DFT results

PBEsol predicts that a (10-10)-oriented Mn3Ir surface (P63/mmc, no. 194) (13.4 Å film) (remark: doubtful) has a density of states within about 0.2 eV of the Fermi level of 1.015 states/eV per atom.
MACE-MPA-0 (machine-learned potential) predicts that the neutral Fe self-interstitial in iron (Fm-3m, no. 225) (27-atom cell, from the pure elements) has a defect formation energy of 4.1 eV.
PBE predicts that vanadium-site Ti in hexagonal vanadium diboride (1 in 8) has a substitution energy of -0.9 eV.
PET-OMat-S (machine-learned potential) predicts that a (1 1 0)-oriented Al2Ru surface (Fm-3m, no. 225) (10.2 Å film) has a surface energy of 1.4 J/m².
PET-MAD-S 1.6 (machine-learned potential) predicts that a neutral Hg-on-Cd antisite (next to 4 S) in Cd2HgS2Se (P3m1) (24-atom cell, from the pure elements) has a defect formation energy of 1.2 eV.
PBEsol+D3(BJ) predicts that BiSbTe3 (R3m, no. 160) (remark: doubtful: the gap is so narrow that the bands may be crossed or inverted) has a calculated smallest direct gap of 0.045 eV.
LDA predicts that Si3GeC2O2S2 (P1) (remark: doubtful: it includes the strain energy of another functional's geometry) has an energy of mixing from Ge2COS and Si2COS in the Cc structure of 5.805 meV/atom.
PBE predicts that CdPtF6 (R-3) has a lattice constant a of 5.307 Å and a lattice constant c of 14.64 Å. When it is measured, a = 5.118, c = 14.623 Å (diffraction).
PBE gives Zr2CSn MAX phase a density of states within about 0.4 eV of the Fermi level of 0.389 states/eV per atom.
HSE06@PBE predicts that an ultrathin sheet of MoSeTe (P-3m1, no. 164) (1 layer) has a calculated smallest direct gap of 1.835 eV.
LDA predicts that a neutral Ga monovacancy in ordered In0.25Ga0.25Al0.5N (I-4, no. 82) (40-atom cell) has a net spin moment of the cell of 3 μB and a largest spin moment on one atom of 0.404 μB.
MACE-MPA-0 (machine-learned potential) gives Ta12GaGe3 (Fm-3) a volume of 17 Å³ per atom.
LDA gives an ultrathin sheet of TiZrNTe2 (R3m, no. 160) (1 layer) a cleavage energy of 0.2 J/m².
HSE06@PBE predicts that a (11-20)-oriented ordered Ge0.25Si0.75 surface (R3m, no. 160) (7.8 Å film, hydrogen-capped) has an electron affinity of 3.2 eV.
r2SCAN predicts that an ultrathin sheet of ordered Ta0.5Nb0.5MoSe4 (remark: doubtful) has a density of states within about 0.4 eV of the Fermi level of 0.471 states/eV per atom.
PBEsol+D3(BJ) predicts that a neutral P interstitial in Ga3PAs2 (Imm2) (30-atom cell, from the pure elements) (remark: doubtful: it includes the strain energy of another functional's geometry) has a defect formation energy of 2.9 eV.
PBE+D3 predicts that an ultrathin sheet of β-gallium(II) selenide (1 layer) has an ionization potential of 5.8 eV. As measured, GaSe (phase not stated) has an ionisation energy of 5.4 eV.
MACE-MPA-0 (machine-learned potential) gives zirconium germanate (Cmmm, no. 65) a shear modulus (Hill average) of 96.35 GPa and a Young's modulus (Hill average) of 248.4 GPa.
r2SCAN predicts that a neutral P monovacancy (site 3 of 4) in Ga3P2As (P1, no. 1) (24-atom cell) has a calculated gap between filled and empty levels of 0.000 eV.
PBEsol predicts that FePd2Ni4 (C2/m, no. 12) has a lattice constant a of 8.503 Å, a lattice constant b of 2.592 Å, a lattice constant c of 7.547 Å, a density of 10.08 g/cm³, a mean distance to the nearest neighbour of 2.479 Å and a β of the conventional cell of 94.31 °.
PBE+D4 gives a neutral In monovacancy (site 1 of 2) in ordered In0.5Al0.5P (P3m1, no. 156) (32-atom cell) a largest spin moment on one atom of 0.292 μB.
PBE predicts that Sr2FeO3Cl (P4/nmm, no. 129) (remark: doubtful) has a density of states within about 0.4 eV of the Fermi level of 0.238 states/eV per atom and a spin polarisation near the Fermi level of -59.06 %.
vdW-DF-C09 predicts that the neutral Ga self-interstitial in Hf2Ga (I4/mcm, no. 140) (24-atom cell, Hf-rich) (remark: doubtful: it includes the strain energy of another functional's geometry) has a defect formation energy of 2.7 eV.
PBEsol predicts that H4Pb2CuO4Br2 (P4mm, no. 99) (remark: doubtful: the gap is so narrow that the bands may be crossed or inverted) has a calculated band gap of 0.1 eV.